DFT results

| Crystal | Symmetry | Case | Theory | Remark | Result | experimental value |
|---|---|---|---|---|---|---|
| NbN | P-62m, no. 189 | - | DFT-r2SCAN | - | volume 11 Å³ per atom | NbN (Fm-3m): volume 10.52 Å³/atom (diffraction) |
| TaBeB | I4<sub>1</sub>md, no. 109 | - | DFT-r2SCAN | - | root-mean-square Fermi velocity 6.58 10⁵ m/s; plasma frequency along a 2.23 eV; plasma frequency along b 2.23 eV; plasma frequency along c 2.08 eV | - |
| HgGa<sub>2</sub>Te<sub>2</sub> | R-3m, no. 166 | - | r²SCAN+D4 | - | density 6.21 g/cm³; energy above competing phases 90 meV/atom | - |
| Cu5Zn4Al | P-3m1 | - | DFT-r2SCAN | - | root-mean-square Fermi velocity 10.89 10⁵ m/s; plasma frequency along a 7.95 eV; plasma frequency along b 7.95 eV; plasma frequency along c 5.85 eV | - |
| Na<sub>2</sub>ZnF<sub>4</sub> | Pbam, no. 55 | (010) slab | DFT-r2SCAN | - | surface energy 0.6 J/m² | - |
| ZnBe<sub>3</sub>Te<sub>4</sub> | Pmn2<sub>1</sub>, no. 31 | - | DFT-r2SCAN | - | magnetic moment 0.0 μB per atom | - |
| Na<sub>6</sub>Tb<sub>8</sub>O<sub>12</sub>(O<sub>2</sub>)<sub>3</sub> | P2<sub>1</sub>/c, no. 14 | - | r²SCAN0 | 4f levels left out | calculated band gap 6.0 eV | - |
| ScSeS | P-1 | - | DFT-r2SCAN | - | volume 21 Å³ per atom | - |
| Si2CS2 | I-4m2 | temperature: 300 | r²SCAN+rVV10 | - | lattice thermal conductivity in its best direction at 300 K by the Boltzmann equation in r2SCAN 143.39 W/(m K); mean lattice thermal conductivity with one isotope of each element at 300 K by the Boltzmann equation in r2SCAN 104.06 W/(m K); share of the heat-carrying phonons' scattering that is by four-phonon collisions at 300 K by the Boltzmann equation in r2SCAN 6.0 %; free path beyond which half of the heat is carried at 300 K by the Boltzmann equation in r2SCAN 160.8 nm; lattice thermal conductivity along a at 300 K by the Boltzmann equation in r2SCAN 143.39 W/(m K); lattice thermal conductivity along b at 300 K by the Boltzmann equation in r2SCAN 143.39 W/(m K) | - |
| NaVO<sub>3</sub> | Pm, no. 6 | - | r²SCAN+U | - | volume 12 Å³ per atom | NaVO3 (Cc): volume 13.74 Å³/atom (diffraction) |
| RuVO4 | P-421m | - | r²SCANh | - | formation energy -1.9 eV per atom | - |
| A15 Ta<sub>3</sub>Sb | - | (111) slab | DFT-PBEsol | - | work function 4.0 eV | - |
| BeAl<sub>2</sub>O<sub>4</sub> | R-3, no. 148 | - | DFT-HSE06 | - | calculated least direct gap 6.68 eV | BeAl2O4 (chrysoberyl, Pnma): band gap 9.0 eV (single crystal) |
| HfV<sub>2</sub>O<sub>7</sub> | Pa-3, no. 205 | - | r²SCAN+U+rVV10 | - | formation energy -2.8 eV per atom | - |
| HfTiO<sub>4</sub> | I4<sub>1</sub>/amd, no. 141 | - | DFT-r2SCAN | - | static dielectric constant 23 | HfTiO4 (Pbcn): static permittivity 33.3 (ceramic, quenched (high) form) |
| GaSiPN4 | R3 | (11-20) surface | DFT-r2SCAN | may be polar | surface energy 2.3 J/m² | - |
| Ca<sub>4</sub>ZrTiNb<sub>2</sub>O<sub>12</sub> | P-1, no. 2 | - | DFT-r2SCAN | - | largest atomic moment 0.59 μB; magnetisation 0.09 T; size of the spin polarisation at Fermi level 74 %; lead of parallel spins over the best other order 19 meV per magnetic atom | - |
| MgSiF<sub>6</sub> | R-3, no. 148 | - | DD-r²SCANH | - | calculated band gap 15.0 eV | - |
| Na<sub>4</sub>AgAu | P4/mcc, no. 124 | (100) slab | DFT-r2SCAN | - | surface energy 0.4 J/m² | - |
| alpha-SnO | P4/nmm | - | Meep, on r²SCAN with the gap of HSE06 | - | wire-grid extinction ratio at 365 nm 16.2 dB; wire-grid transmittance at 365 nm 74 % | - |
| ScTaCN | P4/mmm, no. 123 | spin-orbit: if heavy | the bands' velocities (r²SCAN, with PBEsol's spin-orbit correction) | - | plasma energy in r2SCAN, with any correction for spin-orbit coupling 6.22 eV | - |
| AgCu4Ta3O12 | P-1 | - | r²SCAN+U | - | shear modulus 86 GPa; Young's modulus 226 GPa | - |
| CaMg<sub>5</sub>Ta<sub>2</sub>O<sub>2</sub>N<sub>6</sub> | Pm, no. 6 | - | r²SCAN, for one domain at 0 K | - | size of the longitudinal piezoelectric coefficient d along c 44.6 pC/N | - |
| K<sub>2</sub>Cu<sub>3</sub>S<sub>2</sub>Cl | R-3m, no. 166 | - | r²SCAN+rVV10 | - | formation energy -1.0 eV per atom | - |
| LiPtAl<sub>2</sub> | Fm-3m, no. 225 | - | DFT-PBEsol | - | formation energy -0.8 eV per atom | - |
| ThMo<sub>6</sub>Se<sub>2</sub>S<sub>6</sub> | P-1, no. 2 | - | DFT-r2SCAN | - | formation energy -1.0 eV per atom | - |
| NaV<sub>2</sub>Co<sub>2</sub>Sb<sub>3</sub> | P3m1, no. 156 | - | DFT-r2SCAN | - | formation energy -0.3 eV per atom | - |
| FeTaO4 | I41md | - | r²SCAN+U, with HSE06's ε∞ | - | highest vibration at Γ, with the longitudinal shift 852 cm⁻¹ | - |
| Li<sub>7</sub>CN<sub>2</sub> | P4/mmm, no. 123 | - | DFT-r2SCAN | - | root-mean-square Fermi velocity 5.05 10⁵ m/s; plasma frequency along a 2.94 eV; plasma frequency along b 2.94 eV; plasma frequency along c 1.27 eV; ratio of the middle to the lowest plasma frequency 2.3 | - |
| NiP4F12 | I-43m | - | r²SCAN+rVV10 | - | bulk modulus 7 GPa | - |
| MgMnNi4Ge2 | Fd-3m | - | DFT-r2SCAN | - | magnetic moment 0.6 μB per atom | - |
| RbSbF<sub>4</sub> | Ama2, no. 40 | (111) slab | DFT-r2SCAN | - | surface energy 0.2 J/m² | - |